[HISS] monoclinic YKGeS₄ (P2₁), Te substituting for S (site 3 of 4), 1 in 16: computed width of the largest electronic gap close to EF = 3.526 eV, computed E_LUMO − E_HOMO = 3.526 eV [measured: undoped YKGeS4 (P21): band gap = 3.15 eV]